formula	symmetry	case	functional	remark	result	measured
InSH	P-6m2, hexagonal	-	r²SCAN	-	density of states within about 0.2 eV of the Fermi level 0.265 states/eV per atom; mean Fermi velocity 5.177 10⁵ m/s	-
Hf3ZrCN3	Pm-3m, cubic	ε_biax = +1.6% in the (110) plane	DFT-LDA	-	density of states within about 0.2 eV of the Fermi level 0.282 states/eV per atom	-
Ni2Ga2Ge	P-3m1, trigonal	-	MS2	-	density of states within about 0.2 eV of the Fermi level 0.268 states/eV per atom	-
Pd3InCu2	P-3m1, trigonal	-	r²SCAN	-	density of states within about 0.2 eV of the Fermi level 0.463 states/eV per atom; Drude plasma energy (mean over directions) 5.904 eV; Drude plasma energy (in the basal plane) 5.852 eV; Drude plasma energy (along c) 6.006 eV; resistivity times mean free path, ρλ (mean over directions) 10.56 10⁻¹⁶ Ω m²; resistivity times mean free path, ρλ (in the basal plane) 9.744 10⁻¹⁶ Ω m²	-
MgYPdAu	F-43m, cubic	-	OFR2	-	density of states within about 0.2 eV of the Fermi level 0.567 states/eV per atom; mean Fermi velocity 6.838 10⁵ m/s	-
CrSn4	Im-3m, cubic	in the unit cell of CrAl4	HSE	-	density of states within about 0.2 eV of the Fermi level 0.287 states/eV per atom; spin polarisation near the Fermi level 4.09 %; largest spin moment on one atom 2.339 μB	-
PbGe5Si2	P3m1, trigonal	-	GFN1-xTB (tight binding)	-	density of states within about 0.2 eV of the Fermi level 0.104 states/eV per atom	-
SnTi2S2Se4	C2, monoclinic	-	r²SCAN+D3(BJ)	-	density of states within about 0.2 eV of the Fermi level 0.138 states/eV per atom	-
VTi2SiC4	P3m1	-1.5% uniaxial strain along [11-20]	DFT-LDA	-	density of states within about 0.2 eV of the Fermi level 0.370 states/eV per atom	-
Hf3TiC2Si2	P3m1, trigonal	-	DFT-LDA	-	density of states within about 0.2 eV of the Fermi level 0.348 states/eV per atom	-
VAu4	I4/m, tetragonal	-	PBEsol+SOC	not the ground state	density of states within about 0.2 eV of the Fermi level 0.933 states/eV per atom; largest spin moment on one atom 1.759 μB; largest orbital moment on one atom, in size 0.120 μB	ordered moment 1 μB (for V, pulsed-field magnetization)
AgPt2Cu	Pmmm, orthorhombic	-	HSE	-	density of states within about 0.2 eV of the Fermi level 0.378 states/eV per atom; mean Fermi velocity 7.984 10⁵ m/s	-
CrMo3Ru2	R-3m, rhombohedral	ε_biax = +2.4% in the (11-20) plane	vdW-DF2	-	density of states within about 0.2 eV of the Fermi level 0.850 states/eV per atom; energy relative to the unstrained cell 19.16 meV/atom; mean in-plane stress, positive in tension 7.629 GPa	-
Hf2ZrRh	P4/mmm, tetragonal	-	GGA-PBEsol	-	density of states within about 0.2 eV of the Fermi level 0.901 states/eV per atom; mean Fermi velocity 3.591 10⁵ m/s	-
1T-platinum diselenide	P-3m1, trigonal	+1.5% uniaxial strain parallel to [11-20]	vdW-DF2	-	density of states within about 0.2 eV of the Fermi level 0.112 states/eV per atom; energy relative to the unstrained cell 1.634 meV/atom; uniaxial stress, positive in tension 1.221 GPa	-
BaLaGa2Ge2	P-3m1, trigonal	-	DFT-LDA	-	density of states within about 0.2 eV of the Fermi level 0.464 states/eV per atom	-
Zr2AlSi2	Immm, orthorhombic	-	r²SCAN	-	density of states within about 0.2 eV of the Fermi level 0.420 states/eV per atom; Drude plasma energy (mean over directions) 4.267 eV; resistivity times mean free path, ρλ (mean over directions) 16.06 10⁻¹⁶ Ω m²	-
WZr3Si3Ge	Pm	-	r²SCAN	-	density of states within about 0.2 eV of the Fermi level 0.496 states/eV per atom	-
MnSnS4	P2/m	+3% shear strain between [010] and [001]	r²SCAN	-	density of states within about 0.2 eV of the Fermi level 0.044 states/eV per atom; spin polarisation near the Fermi level 35.48 %; largest spin moment on one atom 3.204 μB	-
BaZnCd3	I4mm	-	HSE	-	density of states within about 0.2 eV of the Fermi level 0.604 states/eV per atom	-
ScWO4	Cmmm, orthorhombic	-	PBEsol+U	-	density of states within about 0.2 eV of the Fermi level 0.350 states/eV per atom	-
LaAuAs	P63/mmc, hexagonal	in the unit cell of LaPdAs	r²SCAN	-	density of states within about 0.2 eV of the Fermi level 0.877 states/eV per atom	-
TiTaGaC	P-3m1	-1.5% biaxial strain in the (0001) plane	HISS	-	density of states within about 0.2 eV of the Fermi level 0.197 states/eV per atom; energy relative to the unstrained cell 8.814 meV/atom; mean in-plane stress, positive in tension -7.110 GPa	-
fcc silver	-	(111)-plane biaxial strain: +3%, cell clamped out of plane	DFT-LDA	-	density of states within about 0.2 eV of the Fermi level 0.281 states/eV per atom; mean Fermi velocity 13.77 10⁵ m/s; Drude plasma energy (mean over directions) 8.849 eV; Drude plasma energy (in the basal plane) 8.814 eV; Drude plasma energy (along c) 8.917 eV; resistivity times mean free path, ρλ (mean over directions) 8.839 10⁻¹⁶ Ω m²	unstrained Ag (Fm-3m): plasma energy 9 eV (approximate, Drude plasma energy), plasma energy 9.2 eV (Drude plasma energy)